Within r2SCAN, ordered Mg₀.₅Hg₀.₅Te (space group I-42d) is found to have an atomic volume of 34.7 Å^3/atom.
Within r²SCAN+rVV10, CdBe2Se3 (space group Fdd2) is found to have an atomic volume of 20.3 Å^3/atom.
Within r²SCAN+rVV10, Bi1 O6 V1 Zn2 (space group P-1) is found to have an atomic volume of 12.8 Å^3/atom.
Within r2SCAN, Ge2 Mg1 Nd2 (space group P4/mbm) is found to have an atomic volume of 24.5 Å^3/atom.
Within r²SCAN+U, Ba1 Gd2 Ni1 O5 (space group Immm) is found to have an atomic volume of 14.1 Å^3/atom. Experimentally, Ba1 Gd2 Ni1 O5 (Immm) has a volume of 14.07 Å³/atom (diffraction).
Within r²SCAN+U, Ca1 Fe1 O6 Te1 (space group C2) is found to have an atomic volume of 12.7 Å^3/atom.
alpha-MnMoO₄ (space group C2/m) was studied in r²SCAN+U+rVV10, where its atomic volume equals 14.2 Å^3/atom. When it is measured, the volume is 14.23 Å³/atom (diffraction).
Within rev-vdW-DF2, Ga2 Se5 (space group C2/m) is found to have an atomic volume of 24.9 Å^3/atom.
Within PBEsol, Ca3 N1 (space group P6₃/mcm) is found to have an atomic volume of 28.4 Å^3/atom.
As1 I1 Zn2 (space group I-42d) was studied in HSE06, where its atomic volume equals 28.0 Å^3/atom.
Within r2SCAN, LiGaSi (space group F-43m) is found to have an atomic volume of 16.5 Å^3/atom. Experimentally, it has a volume of 18.83 Å³/atom (diffraction).
F5 O1 V2 (space group P1) was studied in r2SCAN, where its atomic volume equals 12.5 Å^3/atom.
Within r2SCAN, TiCuGeAs (space group P4/nmm) is found to have an atomic volume of 15.1 Å^3/atom.
Within HSE06, chalcopyrite CuAlSe2 (space group I-42d) is found to have an atomic volume of 21.9 Å^3/atom. In the lab, it shows a volume of 21.54 Å³/atom (diffraction).
Within r²SCAN+rVV10, Ge1 Se2 (space group Fdd2) is found to have an atomic volume of 29.2 Å^3/atom.
Nb₂CS MAX phase was studied in r2SCAN, where its atomic volume equals 13.8 Å^3/atom.